DFT results

| Formula | Space group | Method | Result | measured |
|---|---|---|---|---|
| RbSnCl3 | R3c, No. 161 | HSEsol | formation energy from the elements -1.50 eV atom⁻¹ | - |
| Ba2CuIrO6 | I4/m, No. 87 | DFT-r2SCAN | maximum atomic magnetic moment μ_max 1.09 Bohr magnetons; saturation magnetic polarisation Js 0.00 T; energy of the lowest non-ferromagnetic order relative to the ferromagnetic state -17 meV per magnetic atom | - |
| Cs3Bi2Br9 | R32, No. 155 | r²SCAN+rVV10 | magnetic moment per atom 0.00 Bohr magnetons per atom | - |
| CrSiTe3 | R-3 | DFT-r2SCAN | mass density 5.22 g/cc; energy relative to competing phases -64 meV per atom; cohesive energy of the solid 3.33 eV atom⁻¹ | density 5.621 g/cm³ (hexagonal, calculated from X-ray cell) |
| Ca2CrSbO6 | R3 | r²SCAN+U | mass density 4.62 g/cc; energy relative to competing phases 33 meV per atom | - |
| Tb2Mg3Ni2 | Cmmm, No. 65 | DFT-PBE | atomic volume 21.8 Å^3/atom | volume 22.04 Å³/atom (295 K, diffraction) |
| Li6GeCN2 | Imm2 | r²SCAN+rVV10 | magnetic moment per atom 0.00 Bohr magnetons per atom | - |
| Ag3FeCl6 | C2/m, No. 12 | r²SCAN+rVV10 | magnetic moment per atom 0.00 Bohr magnetons per atom | - |